DFT results

- ScPb2NbO6 in Amm2: BLYP calculated VBM–CBM gap 2.87 eV [experimental value: ScPb2NbO6 (alloy, Pm-3m): band gap = 3.2 eV (optical absorption edge)]
- ordered Ge0.625Si0.375 in P3m1, -2.4% uniaxial strain along [0001]: Tersoff (force field) volume per atom 21.3 Å³/atom
- PbSi5C6 in P31m: PBE0@PBE calculated direct gap Eg,dir 4.088 eV
- Ti4VC5 in R-3m: PET-OMAD-S (machine-learned potential) elastic constant C44 180.1 GPa